First-principles data

We ran r²SCAN on CdMnSiO5 (space group No. 15) and found that its E_f is -2.21 eV atom⁻¹.

When the (21-30) surface of BeSe (space group P63mc) is calculated with r2SCAN+rVV10, the surface energy per unit area is 0.67 J m-2.

When KNb13O33 (space group No. 47) is calculated with GGA-PBEsol, the cell volume per atom is 15.0 Å³/atom.

When Ce2IrAg (space group No. 11) is calculated with r²SCAN (remark: the magnetic order is undecided), the maximum local magnetic moment is 0.92 μB, the magnetization is 0.23 T, the magnitude of the spin polarisation of the Fermi-level density of states is 57 % and the energy of the lowest non-ferromagnetic order relative to the ferromagnetic state is 1 meV per magnetic atom.

We ran GGA-PBEsol on the (010) facet of HfCd (space group No. 63) and found that its surface energy per unit area is 1.22 J m-2.

We ran r²SCAN on HfTi2CN2 (space group No. 164) and found that its cell volume per atom is 10.5 Å³/atom.

When the (320) facet of CdBeS2 (space group No. 33) is calculated with r²SCAN, the surface energy per unit area is 0.48 J m-2.

We ran r²SCAN on ZrNb3N5 (space group No. 8) and found that its E_f is -1.36 eV atom⁻¹.

When KBaSrYTi4O12 (space group No. 38) is calculated with HSE06, the magnetization M is 0.00 μB/atom.

When LiAsTeO6 (space group No. 146) is calculated with r2SCAN+rVV10, the E_f is -1.34 eV atom⁻¹.

We ran r²SCAN on the (001) surface of Ba5Ni2Bi (space group I4/mcm) and found that its surface energy per unit area is 0.45 J m-2.

When rhenium ditelluride (space group No. 2) is calculated with r2SCAN+rVV10, the elastic shear modulus is 26 GPa and the modulus of elasticity is 65 GPa.

When Ta2MoS6 (space group No. 193) is calculated with r²SCAN, the cell volume per atom is 19.9 Å³/atom.

When the (100) surface of MnFe4Si3 (space group Amm2) is calculated with r²SCAN, the surface energy per unit area is 1.83 J m-2.

We ran r2SCAN+U on Ni5OF8 (space group P-1) and found that its cell volume per atom is 11.0 Å³/atom.

We ran G0W0 from r2SCAN, with r2SCAN's spin-orbit correction on Cs2BeI4 (space group No. 11) (wavelength: 170, thickness: 100, diameter: 30, bias: 2, gap: G0W0, bands: semilocal) and found that its theoretical band gap energy E_g of the photodiode material is 6.00 eV.

When Cs2HfI4Br2 (space group No. 136) is calculated with r2SCAN+rVV10, the elastic shear modulus is 7 GPa and the modulus of elasticity is 19 GPa.

When the (102) surface of CuMgZnAlS4 (space group I-4) is calculated with r²SCAN, the surface energy per unit area is 0.67 J m-2.

When HfAl4C4 (space group No. 186) is calculated with HSE06, the theoretical bandgap is 0.64 eV.

We ran band alignment (HSE06, as a correction to r2SCAN) on the (001) facet of strontium hafnate (space group No. 62) (against: GaN) (remark: from the mean of two faces 1.7 eV apart; about 1.9 eV more on a face of like energy) and found that its hole barrier height Φ_h from GaN (HSE06) is -0.50 eV.

When Li2ZnGeS4 (space group No. 31) is calculated with r²SCAN, the theoretical bandgap is 2.73 eV. Experimentally, Li2ZnGeS4 (β, monoclinic, Pc) has a band gap of 3.49 eV.

We ran HSE06 on K2SrTa2O7 (space group No. 139) and found that its theoretical bandgap is 3.61 eV. Measurements on it find a band gap of 3.8 eV (powder, diffuse reflectance).

When the (210) facet of ZrCoSi (space group No. 62) is calculated with r²SCAN, the surface energy per unit area is 2.17 J m-2.

We ran r2SCAN+U+rVV10 on CoMoTeO6 (space group No. 18) and found that its magnetization M is 0.00 μB/atom.